First-principles data

Task: estimate the DFT (LDA) result for Cs2AlH5 (P4/mmm) (remark: doubtful: it includes the strain energy of another functional's geometry).
Answer: formation energy -0.37 eV atom⁻¹

Q: What does hybrid DFT (HSE06) give for Au3In2Bi2(001) (C2/m) (thickness t = 11.5 Å) (remark: doubtful: it includes the strain energy of another functional's geometry)?
A: The surface energy γ is 0.23 J/m².

Q: What does DFT-PBEsol give for ordered Hf1.5Zr0.5Co(110) (Pmc21) (thickness t = 3.8 Å)?
A: The surface energy γ is 2.25 J/m².

Task: estimate the OFR2 result for the Pb_Pt defect in fluorite-type PtSn2 (sublattice concentration 1/8) (remark: doubtful).
Answer: density of states N(E) averaged over approximately E_F ± 0.4 eV 0.502 states/eV per atom

Q: What does MACE-MPA-0 (machine-learned potential) give for TiPt2Cu (P4/mmm)?
A: The elastic stiffness constant C11 is 208.4 GPa, the elastic stiffness constant C12 is 228.2 GPa, the elastic stiffness constant C13 is 158.5 GPa, the elastic stiffness constant C33 is 357.7 GPa and the elastic stiffness constant C44 is 82.48 GPa.

Q: What does hybrid DFT (HSE06) give for Rh substituting for Cu (site 1 of 2) in Cu3PSe4 (Pmn21) (1 in 12)?
A: The calculated max. energy gap near E_F is 0.839 eV and the calculated energy gap between occupied and unoccupied states is 0.839 eV.
In the lab, undoped Cu3PSe4 (Pmn21) shows a band gap of 1.35 eV (optical band gap).

Q: What does HISS give for the O_N defect (site 1 of 2) in Al6N2P3As (Cm) (sublattice concentration 1/6)?
A: The calculated energy gap between occupied and unoccupied states is 0.872 eV, the net magnetic moment of the simulation cell (spin only) is 1 μB and the max. atomic spin moment m_s is 0.106 μB.

Q: What does MS-PBEl give for the S_N defect (5-fold site) in Ca7Mg2N6 (C2/m) (sublattice concentration 1/12)?
A: The calculated max. energy gap near E_F is 0.794 eV and the calculated energy gap between occupied and unoccupied states is 0.339 eV.